DFT results

Gd₂Ni₂O₇(110) surface in No. 227 by r²SCAN (remark: may be polar) => surface energy 1.26 J m⁻²
Na₃Al₂V₃O₁₂ in No. 230 by r²SCAN => compression modulus 109 GPa
RhSiTe in P21/c by HSEsol => static relative permittivity 23.9
CsCl₃ in No. 194 by HSE06+D3 => theoretical electronic band gap 3.54 eV
Cu2CdGeTe2S2 in C2 by r²SCAN => cell volume per atom 23.9 Å³ per atom
Sr₃Lu₄O₉ in No. 10 by r2SCAN0 (remark: without LO-TO splitting) => highest optical phonon frequency at Γ 553 cm^-1
MgZn₂Al₂Ge₂ in No. 164 by GGA-PBEsol => shear modulus G 39 GPa, Young modulus 97 GPa
BiSb₂Te₃ in No. 164 by r2SCAN+rVV10 => energy width of the hyperbolic regime 0.00 eV, chroma 2, L* value 88, colour coordinate a* 0.00, yellowness (b*) -2, solar absorptance of a flat surface 34 %
ScNb₂MoC₃H in No. 123 by GGA-PBEsol => compression modulus 269 GPa
Sr2AgCu2V3O12 in I41/a by r²SCAN => formation enthalpy -2.25 eV atom⁻¹
BSb₃N in No. 150 by r²SCAN => formation enthalpy -0.53 eV atom⁻¹
LiAl2F7 in C2/c, (111) surface by r²SCAN => surface energy 0.76 J m⁻²
RbKTiMoN₄(010) surface in No. 29 by r²SCAN => surface energy 1.19 J m⁻²
Hg₂TaNbS₄ in No. 6 by r2SCAN+rVV10 => net magnetization 0.00 μB/atom
MoTe2 in C2/m by r2SCAN+D4 => formation enthalpy -0.29 eV atom⁻¹ [measured: MoTe2 (P21/m): formation enthalpy -84 kJ/mol (powder, 298.15 K, quoted from O'Hare and Hope)]
Ti₅MoGa₂H₂(110) surface in No. 123 by r²SCAN => surface energy 1.94 J m⁻²
Tl2GaAlTe4 in I-42m, temperature: 600, bands: hse06, carriers: electrons, doping: 19 by perturbation theory (r2SCAN) => AMSET input high-frequency relative permittivity 10.6
Co₃RhO₆ in No. 146, temperature: 300 by HSE => phonon thermal conductivity along c at 300 K from Boltzmann transport calculations with the HSE06 hybrid functional 76.13 W m-1 K-1
AlTiN₂ in No. 129, neutral nitrogen vacancy (VN) by r2SCAN+rVV10 with the RPA's correction => RPA-corrected vacancy formation energy of the most electronegative element 3.34 eV
VW₂Si₆(107) surface in No. 139 by r²SCAN => surface energy 2.39 J m⁻²
HfTa₂MoC₄ in No. 166 by r²SCAN => shear modulus G 216 GPa, Young modulus 528 GPa
Sb5Se8 in F-43m by G₀W₀@r2SCAN => G0W0/r2SCAN relative band narrowing at E_F -9 %, G0W0 occupied bandwidth (r2SCAN starting point) 5.59 eV, G_0W_0(r²SCAN) QP spectral weight Z at the Fermi energy 0.69
Cu₃SeS₂ in No. 44 by r²SCAN => net magnetization 0.00 μB/atom
TiNbTe₄ in No. 13 by r2SCAN+D4 => cell volume per atom 27.8 Å³ per atom
ReRuP in No. 62 by time-dependent r2SCAN => position of the main maximum of −Im(1/ε) in TD-DFT 27.1 eV
Ir₅Sn₆Bi in No. 107 by r²SCAN => formation enthalpy -0.21 eV atom⁻¹
Al₂TiV₂O₁₀ in No. 2 by r2SCAN+U => formation enthalpy -2.83 eV atom⁻¹
Tl₄PbTeBr₈ in No. 82 by r2SCAN+rVV10 => calculated density 6.68 g/cm^3, energy above the lowest-energy combination of other phases 34 meV per atom, E_coh per atom 2.75 eV atom⁻¹
Gd2O3 in Pnma by r²SCAN => shear modulus G 35 GPa, Young modulus 97 GPa [measured: Gd2O3 (C2/m): shear modulus 58.8 GPa (polycrystal, room-temperature moduli extrapolated linearly to zero porosity); Gd2O3 (phase not stated): Young's modulus 124 GPa (ceramic, containing about 2% Tb, sintered at 1500 C)]
HfTiN₂(001) surface in No. 141 by GGA-PBEsol => surface energy 1.55 J m⁻²
HfTiO₄ in No. 15 by r2SCAN with the gap of HSE06, with independent particles => largest principal refractive index in the long-wavelength limit 2.31, WDD single-effective-oscillator energy E_o 8.4 eV
LiAuGe₂Cl₆ in No. 1 by DD-r2SCANH with spin-orbit coupling => theoretical electronic band gap 5.58 eV